Computed values

| crystal | space group | functional | remark | formation energy [eV per atom] | experiment |
|---|---|---|---|---|---|
| Sr2PdAg | P4/mmm, tetragonal | PET-OMAD-S (machine-learned potential) | - | -0.4 | - |
| Mn3Ga | Fm-3m, cubic | DFT (LDA) | not the ground state; doubtful: it includes the strain energy of another functional's geometry | 0.4 | - |
| TaV3CN | Imm2 | r2SCAN+SOC | - | -0.7 | - |
| beta-PdCu | - | DFT (r2SCAN) | - | -0.1 | formation enthalpy = -25.3 kJ/mol |
| Sr2CdSb2 | Cmc21, orthorhombic | PET-MAD-S 1.6 (machine-learned potential) | - | -1.0 | - |
| Mo3Ru2Ni | P-6m2, hexagonal | DFT (r2SCAN) | - | 0.1 | - |
| BaTl2Te4 | Cccm, orthorhombic | MS-B86bl | doubtful: it includes the strain energy of another functional's geometry | -0.6 | - |
| NbW2RuN4 | P3m1, trigonal | DFT (PBEsol) | - | -0.4 | - |
| Rb2Li2Cd2Se3S | C2, monoclinic | DFT (r2SCAN) | - | -1.2 | - |
| Cs2K2OI2 | I4/mmm, tetragonal | DFT (r2SCAN) | - | -1.6 | - |
| Sn4Se3Te | Cmmm, orthorhombic | DFT (LDA) | - | -0.3 | - |
| Ba2AgSi | R3m, rhombohedral | DFT (r2SCAN) | - | -0.4 | - |
| Hf3CP2 | Immm | DFT (r2SCAN) | - | -1.2 | - |
| ScInAl2N4 | R3m, rhombohedral | DFT (LDA) | - | -1.3 | - |
| Hf2ZrSeTe5 | P3m1, trigonal | HSE06+D3(BJ) | - | -1.1 | - |
| PtSiS | Pca21, orthorhombic | DFT (LDA) | doubtful: it includes the strain energy of another functional's geometry | -0.9 | - |
| stannite-type CuMn2InSe4 | - | r2SCAN+rVV10 | - | -0.7 | - |
| ZnScAlSSe3 | P1, triclinic | SevenNet-l3i5 (machine-learned potential) | - | -1.1 | - |
| BaLaNi2As2 | P-3m1, trigonal | DFT (r2SCAN) | - | -1.0 | - |
| Pb2TiS3Se3 | P3m1 | SCAN | doubtful: it includes the strain energy of another functional's geometry | -0.4 | - |
| BaCa4Cd | P4/mmm, tetragonal | DFT (LDA) | - | -0.1 | - |
| NaAu3ZrTe4 | P-43m, cubic | MS1 | - | -0.6 | - |
| CaZrSb2 | R3m, rhombohedral | MS0 | - | -0.8 | - |
| NaGeO6I | P312, trigonal | WC | - | -1.0 | - |
| ceria (CeO2) | - | hybrid DFT (HSE06) | - | -3.7 | formation enthalpy = -1083 kJ/mol, or -3.742 eV/atom (298.15 K) |
| PtIr2Cu3 | P-6m2, hexagonal | DFT (PBEsol) | - | 0.1 | - |
| Au2Ga2SeS3 | Cm, monoclinic | SCAN | doubtful: it includes the strain energy of another functional's geometry | -0.4 | - |
| TiTaAuC | R3m, rhombohedral | RPA@r2SCAN | - | -0.6 | - |
| In4P2AsSb | I-4, tetragonal | LAK | doubtful: it includes the strain energy of another functional's geometry | -0.4 | - |
| scheelite-type PbWO4 | I41/a | DFT (PBEsol) | - | -1.9 | formation enthalpy = -268.1 kcal/mol (stolzite) |
| Hf2MoNi | P4/mmm, tetragonal | DFT (r2SCAN) | - | -0.2 | - |
| Mg3HgS4 | Cmmm | TPSS | - | -1.1 | - |